{"compound": "barium monoferrite (BaFe2S4)", "system": "(001) biaxial strain, ε = +0.8%", "method": "MACE-MPA-0 (machine-learned potential)", "E(ε) − E(0) [meV atom⁻¹]": 0.626, "mean in-plane normal stress in the tension-positive convention [GPa]": 0.585}
{"compound": "SrHfMoO6", "space_group": "F-43m, #216", "method": "PET-MAD-S 1.6 (machine-learned potential)", "remark": "without LO-TO splitting", "highest optical phonon frequency at Γ [cm⁻¹]": 936}
{"compound": "Th2Al", "space_group": "I4/mcm, #140", "method": "r²SCAN", "remark": "without LO-TO splitting", "highest optical phonon frequency at Γ [cm⁻¹]": 260}
{"compound": "MoRhAl", "space_group": "Pmmm, #47", "method": "WC", "density of electronic states g(E) within roughly 0.2 eV on either side of the Fermi level [states/eV per atom]": 1.068, "⟨v_F⟩ [10⁵ m/s]": 3.903}
{"compound": "TiSiO4", "space_group": "P2, #3", "system": "(001) biaxial strain, ε = +2.4%", "method": "GGA-PBE", "average volume per atom [Å³/atom]": 17}
{"compound": "ordered Sn0.25Si0.25Ge0.5", "space_group": "R3m, #160", "system": "(0001) biaxial strain, ε = +1.6%", "method": "GGA-PBEsol", "density of electronic states g(E) within roughly 0.2 eV on either side of the Fermi level [states/eV per atom]": 0.053}
{"compound": "ordered W0.5Mo0.5Se2", "space_group": "P-6m2, #187", "system": "+3.6% shear, axes [1-100] and [11-20]", "method": "PBE0@PBE", "calculated band-gap energy [eV]": 1.9, "experiment": "W0.5Mo0.5Se2 (monolayer, P63/mmc): optical gap 1.65 eV (monolayer, 12 K, photoluminescence)"}
{"compound": "CdMnS2", "space_group": "P3m1, #156", "method": "GGA-PBEsol", "largest on-site spin moment [μ_B]": 4.333}
{"compound": "Y2Sc2Al3N7", "space_group": "R-3m, #166", "system": "(0001) biaxial strain, ε = +2.4%", "method": "GGA-PBE", "lattice constant a [Å]": 3.239, "lattice parameter c [Å]": 53.37, "ρ [g/cm^3]": 4.589, "nearest-neighbor distance averaged over all atoms [Å]": 2.234, "shortest bond length from Sc to its first coordination sphere [Å]": 2.270, "maximum first-shell Sc–neighbour separation r_max [Å]": 2.280}
{"compound": "ordered Ga0.75Al0.25P", "space_group": "R3m, #160", "system": "(0001) biaxial strain, ε = -1.2%", "method": "GGA-PBE", "calculated min. direct gap [eV]": 1.831}
{"compound": "ordered LiBr0.75Cl0.25", "space_group": "Pm-3m, #221", "method": "GGA-PBEsol", "hole conductivity effective mass (directional harmonic mean) [m_0]": 1.075}
{"compound": "Sr2TiZrO6", "space_group": "I4/m", "method": "GGA-PBEsol", "remark": "doubtful", "effective mass of electrons [m_0]": 0.75}
{"compound": "HfTi2TaSi4", "space_group": "Pmmm", "method": "r²SCAN", "maximum first-shell Si–neighbour separation r_max [Å]": 2.998}
{"compound": "ordered W0.5Mo0.5O3", "space_group": "Pmm2, #25", "method": "GGA-PBEsol", "calculated band-gap energy [eV]": 0.2}
{"compound": "Ta3SeS5", "system": "sheet", "method": "GGA-PBEsol", "nearest-neighbor distance averaged over all atoms [Å]": 2.468, "out-of-plane distance between the outermost atoms [Å]": 3.229, "lattice constant a [Å]": 5.796, "mean bond length between the Ta site and its 6 nearest neighbours [Å]": 2.480}
{"compound": "PbHgS2", "space_group": "P3m1, #156", "method": "GGA-PBEsol", "hole conductivity effective mass (directional harmonic mean) [m_0]": 0.658}
{"compound": "In2Ga3PSb4", "space_group": "R3m, #160", "system": "(10-10) biaxial strain, ε = -3%", "method": "GGA-PBE", "calculated band-gap energy [eV]": 0.0}
{"compound": "ordered Ge0.875Si0.125", "space_group": "C2/m, #12", "system": "(001) biaxial strain, ε = -0.5%", "method": "GGA-PBEsol", "maximum first-shell Ge–neighbour separation r_max [Å]": 2.462, "strain perpendicular to the (001) plane [%]": 0.252}
{"compound": "ordered HgS0.25Se0.75", "space_group": "P3m1, #156", "system": "(0001) plane strained biaxially by +2.4%, remaining dimensions unchanged", "method": "r²SCAN", "calculated band-gap energy [eV]": 0.0}
{"compound": "Fe4Co3Ni", "space_group": "Cmmm, #65", "system": "-1.5% uniaxial strain parallel to [010]", "method": "SevenNet-0 (machine-learned potential)", "remark": "doubtful: it relaxed to a cell whose proportions differ from the given one's by over 8%", "uniaxial tensile stress (negative in compression) [GPa]": 0.353}
{"compound": "TaSeTe", "space_group": "P-6m2, #187", "method": "rev-vdW-DF2", "density of electronic states g(E) within roughly 0.2 eV on either side of the Fermi level [states/eV per atom]": 1.035}
{"compound": "Ti4C3N", "space_group": "R-3m, #166", "system": "(0001) plane strained biaxially by +2.4%, remaining dimensions unchanged", "method": "GGA-PBEsol", "density of electronic states g(E) within roughly 0.2 eV on either side of the Fermi level [states/eV per atom]": 0.204, "E(ε) − E(0) [meV atom⁻¹]": 22.39, "mean in-plane normal stress in the tension-positive convention [GPa]": 14.77}
{"compound": "B3N2P", "space_group": "Imm2, #44", "system": "+1.6% uniaxial strain parallel to [100]", "method": "DFT-LDA", "effective mass of electrons [m_0]": 0.30}
{"compound": "marcasite RuP2", "method": "r2SCAN+rVV10", "Debye temperature Θ_D from the average sound velocity [K]": 672.1}
{"compound": "TiTaO4", "space_group": "P-4m2", "method": "GGA-PBE", "density of electronic states g(E) within roughly 0.2 eV on either side of the Fermi level [states/eV per atom]": 0.701, "DOS spin polarization near E_F [%]": 84.94, "largest on-site spin moment [μ_B]": 0.699}
{"compound": "RuRh3", "space_group": "P63/mmc", "method": "SevenNet-0 (machine-learned potential)", "average volume per atom [Å³/atom]": 14}
{"compound": "ordered Sr0.25Ca0.75F2", "space_group": "Pm-3m, #221", "system": "+1% uniaxial strain parallel to [111]", "method": "GGA-PBEsol", "E(ε) − E(0) [meV atom⁻¹]": 0.251, "uniaxial tensile stress (negative in compression) [GPa]": 0.827}
{"compound": "Cu3Sc2AlO6", "space_group": "C2/m", "system": "on the lattice of Cu3In2AlO6", "method": "GGA-PBE", "calculated band-gap energy [eV]": 2.1}
{"compound": "InB5Al2N8", "space_group": "I-4m2, #119", "method": "HSE06@PBE", "calculated min. direct gap [eV]": 4.422}
{"compound": "Ag2V3S6Te", "space_group": "P-62m", "method": "rSCAN", "remark": "doubtful: it includes the strain energy of another functional's geometry", "ΔE_f [eV/atom]": -0.8}
{"compound": "FeNiBP", "space_group": "Pm, #6", "system": "under an applied pressure of 2 GPa", "method": "GGA-PBE", "density of electronic states g(E) within roughly 0.2 eV on either side of the Fermi level [states/eV per atom]": 0.559}
{"compound": "ordered AlSb0.25P0.75", "space_group": "P-43m, #215", "method": "GGA-PBEsol", "bulk modulus B [GPa]": 76}